First-principles data

1. α-cristobalite SiO2(101) with 4.9 single silanols per nm², reaction O-H* + WF6 → O-WF5* + HF (first ligand exchange), 1.63 nm² cell: ωB97M-V//r2SCAN+rVV10 (remark: not checked against measurements) reactant adsorption energy (negative if bound) -0.35 eV, energy of reaction between isolated reactants and isolated products -0.14 eV, energy change from the separated reactants to the separated products, at the energetically preferred site found -0.21 eV, E_rxn with the gaseous product still adsorbed, relative to the separated reactants -0.29 eV, energy of desorption of the gaseous product 0.15 eV
2. BH2N(C(CH3)(NCH3))(CH3) on Ru(10-11): detailed balance with unit sticking on RPBE//rev-vdW-DF2 (remark: the same calculation in rev-vdW-DF2 missed its lab check on binding energies) base-10 logarithm of the desorption rate constant in s⁻¹ at 200 °C 2.7, base-10 logarithm of the desorption rate constant in s⁻¹ at 300 °C 5.8, base-10 logarithm of the desorption rate constant in s⁻¹ at 400 °C 8.0
3. clean (-111) face of ZrO2 in the monoclinic phase, surface Zr atom (bonded to 6 O, and to S of the adsorbate; 1.1 Å below the adsorbate-free surface's top heavy atom) beside intact adsorbed EtSH, coverage 0.75 per nm²: HSE06 ΔSCF on r2SCAN+rVV10 geometries (remark: its lab check passed, but had no case like this; its calibration, in a metal, may not carry over; less sure for a transition metal in a compound) Zr 3d5/2 core-electron binding energy (CEBE) from the adsorbate-free substrate's vacuum level on a scale anchored to one measured line 186.87 eV
4. Al2Pt3Sr (P6/mmm): r2SCAN a 5.693 angstrom, c 3.899 angstrom; vs observed: a = 5.663, c = 3.894 Å (293 K, diffraction)
5. zinc blende Ge0.5Si0.5, Ca_{Si}, ordered model, neutral, Ca relaxed off the site: r2SCAN + T-matrix and Boltzmann transport (remark: this method missed its lab check; rough, as its electronic state depends on the k-points; the real, disordered material conducts heat much less well; rough, as an atom is too loosely held to be harmonic; sensitive to a small gap between the defect's levels) defect concentration for a 10% reduction in lattice thermal conductivity at room temperature 8.9e+17 per cm³, defect concentration for a 50% reduction in lattice thermal conductivity at room temperature 1.5e+19 per cm³
6. breaking of the silicon-silicon bond in Si(SiH3)2(OH)-SiH3 (a molecular model of silicon) by HF under aqueous conditions, 6 further explicit waters, etchant at 1 mol/L, associative path: LC-ωPBE-D3(BJ)/SMD//B3LYP-D4 (remark: this method missed its lab check; the change with temperature is unreliable) log10 of the pseudo-first-order Eyring rate constant per bond in s⁻¹ at 80 °C and 1 mol/L etchant -5.8
7. C2/m β-Ga2O3 with 8.33% W-for-Ga substitution (3.2×10²¹ dopants per cm³), periodic array of neutral dopants, site beside 6 O, at the undoped r2SCAN lattice, site symmetry m: r2SCAN (remark: the same calculation in HSE06 missed its lab check; dopant states pin the Fermi level, so the carrier count is an estimate) relative shift in the optical (conductivity) effective mass caused by the spin–orbit interaction (undoped host, rigid-band model, matched electron concentration) 0.0 %
8. gaseous Ti(iPr)(OMe)3, name: isopropyltrimethoxotitanium: ωB97M-V without VV10//ωB97X-D3(BJ) (remark: not checked against measurements) electronic contribution to the mean static polarizability 19.7 Å^3